First-principles data

* TeSe3 (P4/mmm), -0.8% uniaxial strain along [001]: r2SCAN average electron speed at the Fermi level 12.82 10⁵ m/s, energy relative to the unstrained structure 0.826 meV/atom, applied uniaxial stress (σ > 0 for tension) -1.066 GPa
* L12 LaPd$_3$ (Pm-3m, #221), -2% equibiaxial strain in (001): PBEsol average electron speed at the Fermi level 7.298 10⁵ m/s, energy relative to the unstrained structure 9.143 meV/atom, mean in-plane stress σ$_∥$ (positive = tensile) -4.256 GPa
* L12 Ni3Ge (Pm-3m): PBE average electron speed at the Fermi level 1.566 10⁵ m/s
* NiAs-type NiTe, -0.5% equibiaxial strain in (0001): PBEsol (remark: doubtful) average electron speed at the Fermi level 4.941 10⁵ m/s
* 1T-PtSe$_2$: LDA (remark: doubtful) average electron speed at the Fermi level 4.401 10⁵ m/s
* TaTiIr$_2$ (P4/mmm, #123): r2SCAN (remark: doubtful) average electron speed at the Fermi level 4.482 10⁵ m/s
* hcp La, +3% equibiaxial strain in (0001): LDA average electron speed at the Fermi level 3.690 10⁵ m/s, mean in-plane stress σ$_∥$ (positive = tensile) 1.129 GPa
* PtCu$_3$ (Pm-3m, #221): rVV10 (remark: doubtful) average electron speed at the Fermi level 5.846 10⁵ m/s
* ZrN (P6$_3$/mmc, #194): optB88-vdW (remark: doubtful) average electron speed at the Fermi level 4.615 10⁵ m/s
* ordered W$_{0.5}$Mo$_{0.5}$N (Pmm2, #25): LDA average electron speed at the Fermi level 5.255 10⁵ m/s
* PdSTe (P3m1, #156): PBE+D3(BJ) (remark: doubtful) average electron speed at the Fermi level 5.207 10⁵ m/s
* WVSi$_2$ (Pmm2, #25): PW91 (remark: doubtful) average electron speed at the Fermi level 3.384 10⁵ m/s
* δ-WN, (0001) in-plane biaxial strain of +3%, no out-of-plane cell relaxation: LDA average electron speed at the Fermi level 6.808 10⁵ m/s, energy relative to the unstrained structure 47.84 meV/atom, mean in-plane stress σ$_∥$ (positive = tensile) 23.68 GPa
* AuAgCu2 (P4/mmm): revPBE (remark: doubtful) average electron speed at the Fermi level 8.784 10⁵ m/s
* InSe (P6$_3$/mmc, #194), in the InTe lattice: r2SCAN (remark: doubtful) average electron speed at the Fermi level 5.020 10⁵ m/s
* NiAg (R-3m, #166): r2SCAN average electron speed at the Fermi level 3.956 10⁵ m/s, maximum spin magnetic moment on a single atom 0.592 μB
* NiCu$_2$ (I4/mmm, #139), +1.6% equibiaxial strain in (001): rev-vdW-DF2 average electron speed at the Fermi level 4.513 10⁵ m/s, energy relative to the unstrained structure 2.874 meV/atom, mean in-plane stress σ$_∥$ (positive = tensile) 1.871 GPa
* TiS$_2$ (P-3m1, #164): PBEsol average electron speed at the Fermi level 3.516 10⁵ m/s
* IrAg$_3$ (Pmm2, #25): PBE (remark: doubtful) average electron speed at the Fermi level 4.160 10⁵ m/s
* L12 HfAl3 (Pm-3m): SCAN (remark: doubtful) average electron speed at the Fermi level 8.007 10⁵ m/s
* LaSnPd$_2$ (P4/mmm, #123): PBE (remark: doubtful) average electron speed at the Fermi level 5.269 10⁵ m/s
* CdSe (Fm-3m, #225): PBE average electron speed at the Fermi level 4.315 10⁵ m/s
* ordered Zr$_{0.5}$Ti$_{0.5}$N (P-6m2, #187), +0.75% equibiaxial strain in (0001): PBEsol (remark: doubtful) average electron speed at the Fermi level 4.249 10⁵ m/s
* Heusler MnFe2Al (Fm-3m): LDA (remark: not the ground state) average electron speed at the Fermi level 1.061 10⁵ m/s, maximum spin magnetic moment on a single atom 2.018 μB
* Yb (P63/mmc): r2SCAN+D3(BJ) average electron speed at the Fermi level 3.341 10⁵ m/s, structural energy difference ΔE relative to the bcc phase 9.51 meV/atom
* 3C-Ag: PBE average electron speed at the Fermi level 13.87 10⁵ m/s, G$_H$ 27.57 GPa, VRH Young's modulus 75.19 GPa, elastic stiffness c11 111.6 GPa, elastic stiffness c12 81.93 GPa, elastic stiffness c44 41.70 GPa; vs experiment: shear modulus 30.3 GPa (293 K, isotropic aggregate), Young's modulus 75.8 GPa (fcc), C11 124 GPa (fcc, 298 K), C12 90.7 GPa (single crystal), C44 46 GPa (fcc, single crystal)
* MnTe (P6$_3$/mmc, #194), +1% equibiaxial strain in (11-20): WC average electron speed at the Fermi level 3.313 10⁵ m/s, maximum spin magnetic moment on a single atom 3.799 μB; vs experiment: MnTe (P63/mmc): ordered moment 4.62 μB (for Mn, at 2 K, by neutron diffraction, on a single crystal)
* ZnSiSb2 (P4/mmm), on the lattice of ZnSiBi2: LDA (remark: doubtful) average electron speed at the Fermi level 8.749 10⁵ m/s
* BaGd (Pm-3m), -1% biaxial strain in the (001) plane: PBE average electron speed at the Fermi level 1.909 10⁵ m/s, maximum spin magnetic moment on a single atom 7.111 μB
* ordered Hf$_{0.5}$Ti$_{0.5}$C (P4/mmm, #123): PBE average electron speed at the Fermi level 5.292 10⁵ m/s
* simple cubic Sb: LAK average electron speed at the Fermi level 16.70 10⁵ m/s
* L12 PtNi$_3$, under 8 GPa pressure: PBE (remark: doubtful) average electron speed at the Fermi level 2.317 10⁵ m/s